Calculated properties

PBEsol run on TlInSe (C2/m), +1% (001) biaxial strain finished: density of states within about 0.2 eV of the Fermi level = 0.249 states/eV per atom, energy relative to the unstrained cell = 0.269 meV/atom, mean in-plane stress, positive in tension = 0.239 GPa
r2SCAN run on Sr₃MoO₆ (C2/m) finished: calculated smallest direct gap = 2.795 eV
rMS-RPBEl run on C₂₂H₁₂S₂ (P2₁), at 6 GPa finished: hole mass (harmonic mean over directions) = 1.744 m_e
PBEsol+DMFT run on Ni₂CoCuIn₂ (P3m1), +1.5% (0001) biaxial strain finished: calculated band gap = 0.00 eV
PBEsol run on double perovskite Ba₂CdWO₆, at 6 GPa finished: lattice constant a = 8.223 Å, density = 7.968 g/cm³, mean distance to the nearest neighbour = 2.138 Å, shortest distance from W to its first shell of neighbours = 1.909 Å, longest distance from W to its first shell of neighbours = 1.909 Å, change in volume = -3.944 %
AK13 run on AsSeI (C2/m) (remark: doubtful) finished: electron effective mass = 0.50 electron masses
r2SCAN run on Tl₂PbGe₂Te₄ (C2/m) finished: density = 7.224 g/cm³, mean distance to the nearest neighbour = 2.953 Å, lattice constant a = 17.68 Å, lattice constant b = 4.223 Å, lattice constant c = 8.953 Å, β of the conventional cell = 119.0 °
rSCAN run on ScZr₂Rh₄Zn (R3̄m) finished: density of states within about 0.2 eV of the Fermi level = 0.595 states/eV per atom
PET-MAD-S 1.6 (machine-learned potential) run on Mg3Zn2S2Te3 (Imm2) finished: volume = 27.1 Å³ per atom
r2SCAN run on BaAuAg (C2/m), -0.75% uniaxial strain along [100] finished: lattice constant a = 11.84 Å, lattice constant b = 4.876 Å, lattice constant c = 8.354 Å, density = 8.516 g/cm³, mean distance to the nearest neighbour = 3.007 Å, shortest distance from Au to its first shell of neighbours = 2.796 Å
r2SCAN run on Ag₂SiSe₃ (Cmc2₁) finished: volume = 24.7 Å³ per atom
r2SCAN run on Ru₆CoSi₇ (P4/mmm) finished: density of states within about 0.4 eV of the Fermi level = 0.226 states/eV per atom, shear modulus (Hill average) = 102.5 GPa, Young's modulus (Hill average) = 273.5 GPa, elastic constant C11 = 507.4 GPa, elastic constant C12 = 161.8 GPa, elastic constant C13 = 151.7 GPa
r2SCAN run on Ti₄MoPt₃ (P4/mmm), with the lattice vectors of Ti₄MoCo₃ finished: calculated band gap = 0.00 eV
PBEsol run on PdAuIn₃ (P2/m) finished: calculated band gap = 0.00 eV
PBEsol run on Sc₄TaTiCo₆ (I4/mmm) finished: volume = 14.3 Å³ per atom
HSE06 run on CoIn₂ (Fddd), ε = +1.5% along [001], all other strain components zero finished: density of states within about 0.4 eV of the Fermi level = 0.442 states/eV per atom, energy relative to the unstrained cell = 2.192 meV/atom, uniaxial stress, positive in tension = 2.546 GPa
r2SCAN run on Ga3AlN4 (P3m1), +1.6% uniaxial strain along [0001], other dimensions held finished: mean distance to the nearest neighbour = 1.935 Å, shortest distance from Al to its first shell of neighbours = 1.908 Å, longest distance from Al to its first shell of neighbours = 1.921 Å
mBEEF run on NiAgAs (F4̄3m) finished: volume = 16.0 Å³ per atom
PET-OMat-S (machine-learned potential) run on double perovskite cesium sodium scandium chloride (Fm3̄m) finished: longitudinal speed of sound in a polycrystal = 3.305 km/s, transverse speed of sound in a polycrystal = 1.891 km/s, elastic Debye temperature = 200.5 K
rVV10 run on n-butane (C₄H₁₀), at 4 GPa (remark: doubtful) finished: hole mass (harmonic mean over directions) = 1.793 m_e
r2SCAN run on V2PtNi3 (P4/mmm) finished: bulk modulus = 234 GPa
OFR2 run on Cu₂NiAl₂B₂ (Cmmm) finished: density of states within about 0.2 eV of the Fermi level = 0.309 states/eV per atom
PBEsol run on K₄CuBr₅ (R3m) finished: hole mass (harmonic mean over directions) = 2.561 m_e
r2SCAN run on KTaO3 (Cmmm) finished: shear modulus (Hill average) = 69.42 GPa, Young's modulus (Hill average) = 180.3 GPa, energy relative to the Pm-3m structure = 40.40 meV/atom, Poisson's ratio (Hill average) = 0.298, longitudinal speed of sound in a polycrystal = 6.034 km/s; vs experiment: KTaO3 (Pm-3m): shear modulus = 124 GPa, Young's modulus = 316 GPa, Poisson's ratio = 0.27
r²SCAN+D3(BJ) run on LaGdH₂I₄ (C2/m) finished: formation energy = -1.64 eV per atom
PET-OMAD-S (machine-learned potential) run on BeSnPAs (Cc) finished: shear modulus (Hill average) = 40.77 GPa, Young's modulus (Hill average) = 101.9 GPa, Poisson's ratio (Hill average) = 0.250, longitudinal speed of sound in a polycrystal = 5.105 km/s, transverse speed of sound in a polycrystal = 2.946 km/s, elastic Debye temperature = 355.0 K
PET-OMat-S (machine-learned potential) run on Ti₅Ga₂ (C2/m) (remark: without LO-TO splitting) finished: highest zone-center phonon = 274 cm⁻¹
SevenNet-0+D3(BJ) (machine-learned potential) run on Ag₂ReF₆ (P3̄m1) (remark: doubtful: it relaxed to a cell whose proportions differ from the given one's by over 8%) finished: bulk modulus = 55 GPa
revTPSS run on RbFeCl3 (Pm-3m) finished: density of states within about 0.4 eV of the Fermi level = 0.832 states/eV per atom, largest spin moment on one atom = 3.414 μB; vs experiment: RbFeCl3 (P63/mmc): ordered moment = 2 μB (for Fe, 1.6 K, neutron powder diffraction)
B3PW91 run on TiSnZrS₆ (P3̄1c) finished: calculated smallest direct gap = 1.931 eV
PBEsol run on rubidium(I) oxide (Rb₂O) (I4₁/amd) finished: volume = 27.6 Å³ per atom; vs experiment: Rb2O (Fm-3m): volume = 25.52 Å³/atom (diffraction)
PBEsol run on In₆P₃NSb₂ (P3m1) finished: reflectance at 589 nm = 36.78 %, refractive index at 589 nm = 3.715, extinction coefficient at 589 nm = 1.128, refractive index at 193 nm = 1.035, extinction coefficient at 193 nm = 2.196